Computed values

## K2HF (P4/mmm), (110) biaxial strain, ε_∥ = +3%, ε_⊥ = 0
PBEsol results
remark: without LO-TO splitting
maximum zone-center phonon frequency (no LO-TO splitting): 598 1/cm

## B1 LiCl, (001) biaxial strain, ε_∥ = +2%, ε_⊥ = 0
PBEsol results
remark: without LO-TO splitting
maximum zone-center phonon frequency (no LO-TO splitting): 211 1/cm
experimental value: LiCl (Fm-3m): highest zone-centre phonon 201 cm⁻¹ (film, far-infrared transmission)